Computed values

Calculations on AlV2O4 in Fd-3m (started as Imma) with r2SCAN meta-GGA (remark: not the ground state; doubtful: the cell's symmetry or starting geometry may have kept it from a lower structure) yield a ΔEf of -2.81 eV per atom.
Calculations on CdZnSnO₄ in Pmma, no. 51 with HSE06@PBE yield a calculated electronic band gap of 1.96 eV.
Calculations on Au₃Ag₃Sn₂ in Pmm2, no. 25 with DFT (PBEsol) yield a distance from silver to the furthest atom in its first coordination sphere of 3.080 angstrom.
Calculations on Hg₅Se₄Te in I4̄m2, no. 119 with PET-MAD-S 1.6 (machine-learned potential) yield a lowest zone-center optical phonon frequency (negative if imaginary) of 21.66 1/cm.
With r2SCAN meta-GGA, we obtain for TiRu₃O₈ in Immm, no. 71 a lattice constant a of 6.009 angstrom, a b of 6.464 angstrom, a unit cell dimension c of 6.491 angstrom, a mass density of 6.311 g/cm³, a ⟨dNN⟩ of 1.942 angstrom and a shortest O–X distance (X in the first shell) of 1.902 angstrom.
With DFT (PBEsol), we obtain for ThCr2Si2-type BaFe₂As₂ (+2.4% biaxial strain in the (001) plane) a N(E) within ~0.2 eV of EF of 0.567 states/eV per atom, a strain energy per atom of 8.103 meV per atom and an average in-plane stress (tensile positive) of 3.062 GPa.
Calculations on WS2 in P63/mmc (+2.4% biaxial strain in the (0001) plane, other dimensions held) with PBE+D3(BJ) (remark: without LO-TO splitting) yield a highest optical phonon frequency at Γ of 426 1/cm. Measurements on WS2 (P63/mmc) find a highest zone-centre phonon of 438 cm⁻¹ (at 300 K, by infrared reflectance, on a pressed pellet).
With PBE+D3(BJ), we obtain for HgPSe₃ in C2/m, no. 12 (+2% biaxial strain in the (001) plane) an average volume per atom of 25.7 Å^3/atom. In the lab, unstrained HgPSe3 (C2/c) shows a volume of 25.06 Å³/atom (diffraction).
With SevenNet-l3i5+D3(BJ) (machine-learned potential), we obtain for Mg₂HfGeO₆ in R3, no. 146 (at 4 GPa) an average volume per atom of 10.3 Å^3/atom.
Calculations on Fe₃Si in Fm3̄m, no. 225 (at 20 GPa) with DFT (PBE) yield a lattice constant a of 5.452 angstrom, a mass density of 8.017 g/cm³, a ⟨dNN⟩ of 2.361 angstrom, a shortest Si–X distance (X in the first shell) of 2.361 angstrom, a distance from silicon to the furthest atom in its first coordination sphere of 2.361 angstrom and a dilatation ΔV/V of -7.713 %. In the lab, Fe3Si (BiF3 type, Fm-3m) at ambient pressure shows a = 5.651 Å. In the lab, Fe3Si (D0_3, Fm-3m) at ambient pressure shows a density of 7.25 g/cm³ (from lattice parameters).
Calculations on Ti₂SSe₃ in P3m1, no. 156 with r2SCAN+rVV10 (remark: doubtful) yield a N(E) within ~0.2 eV of EF of 0.181 states/eV per atom.
Calculations on LaCuOSe in P4/nmm, no. 129 (+2% biaxial strain in the (001) plane) with DFT (PBE) yield a lattice constant a of 4.156 angstrom, a unit cell dimension c of 8.654 angstrom, a mass density of 6.608 g/cm³, a ⟨dNN⟩ of 2.468 angstrom, a shortest Se–X distance (X in the first shell) of 2.536 angstrom and a distance from selenium to the furthest atom in its first coordination sphere of 2.536 angstrom. Experiment gives unstrained LaCuOSe (P4/nmm) a = 4.067, c = 8.797 Å (diffraction).
Calculations on Ag2Se in I4/mmm with MACE-MPA-0 (machine-learned potential) (remark: doubtful) yield an average volume per atom of 22.2 Å^3/atom. Experiment gives Ag2Se (P212121) a volume of 19.80 Å³/atom (diffraction).
Calculations on a 2D sheet of WSSe (+3% biaxial strain in its plane) with WC (remark: without LO-TO splitting) yield a highest optical phonon frequency at Γ of 404 1/cm.
Calculations on AlIn₃N₄ in Pm3̄m, no. 221 (on the lattice of ScIn3N4) with PET-OMAD-S (machine-learned potential) yield an incompressibility of 155 GPa.
With DFT (PBEsol), we obtain for BaSrTi2O6 in Cm (-1% uniaxial strain along [010]) a calculated electronic band gap of 1.98 eV. As measured, Ba0.5Sr0.5TiO3 (alloy, Pm-3m) has an optical gap of 3.05 eV (film, spin-coated at 5500 rpm on Si(100), annealed 850 C, reflectance Tauc plot).